First-principles data

Ba<sub>2</sub>PbSi<sub>2</sub>O<sub>10</sub>S (Pnma) by an optimally tuned hybrid with spin-orbit coupling => calculated bandgap energy 6.33 eV
ReCu<sub>2</sub>Cl<sub>6</sub> (R-3) by optB88-vdW => calculated bandgap energy 0.50 eV
GeAs (C2/c) by r2SCANh => calculated bandgap energy 1.80 eV [experiment: GeAs (monoclinic layered, C2/m): band gap 0.8 eV (single crystal, 77 K, scanning tunnelling spectroscopy)]
tantalum(V) oxide (C2/m) by DFT-HSE06 => calculated bandgap energy 3.83 eV [experiment: Ta2O5 (phase not stated): band gap 3.9 eV]